Calculated properties

## ThCr2Si2-type LaPd2As2
r²SCANh results
Θ_D: 283 K
experiment: Debye temperature = 261 K (calorimetric, low-temperature specific heat)

## LiIn (space group Fd-3m)
HSE06+D3 results
Θ_D: 276 K

## rhombohedral bismuth triselenide (space group R-3m)
r²SCAN0 results
Θ_D: 153 K
experiment: Debye temperature = 182 K (calorimetric, low-temperature specific heat)

## B1 potassium bromide
r²SCANh results
Θ_D: 179 K
experiment: Debye temperature = 177 K (calorimetric, low-temperature limit)